Calculated properties

Hf3Al in Pm-3n, #223 by AM05 → average volume per atom 20.0 Å^3/atom
SrCu2Ga2 in P4/nmm, #129 by DFT-PBEsol → average volume per atom 18.4 Å^3/atom
β-TeO2, at a pressure of 2 GPa by rev-vdW-DF2 → average volume per atom 14.5 Å^3/atom [experiment: TeO2 (Pbca) at ambient pressure: volume 15.36 Å³/atom (diffraction)]
BaYAgSe3 in Cmcm by DFT (r2SCAN) → average volume per atom 27.2 Å^3/atom [experiment: volume 26.36 Å³/atom (diffraction)]
SiI3At in Pmn21 by rev-vdW-DF2 → average volume per atom 43.1 Å^3/atom
Zr2FeSi2 in C2/m, #12, [001] axis strained uniaxially by -1.5% by hybrid DFT (HSE06) → average volume per atom 15.7 Å^3/atom
3R-TaS2 in R3m by r²SCAN+D3(BJ) → average volume per atom 19.4 Å^3/atom [experiment: TaS2 (Fmm2): volume 35.06 Å³/atom (diffraction)]
Au5Al3 in Cmmm, #65 by DFT-PBEsol → average volume per atom 16.2 Å^3/atom
Ga4N2PAs in P3m1, #156, P3m1 atomic arrangement with 40% mixed pairs by PET-OMat-S (machine-learned potential) → average volume per atom 16.7 Å^3/atom
CuAl2S3I in Cm, #8 by hybrid DFT (HSE06) → average volume per atom 22.7 Å^3/atom
CaGa2Se2Te2 in Cccm, #66 by hybrid DFT (HSE06) → average volume per atom 28.8 Å^3/atom
Sr6In2O in Fm-3m, +0.5% uniaxial strain along [111] by DFT-PBEsol → average volume per atom 32.6 Å^3/atom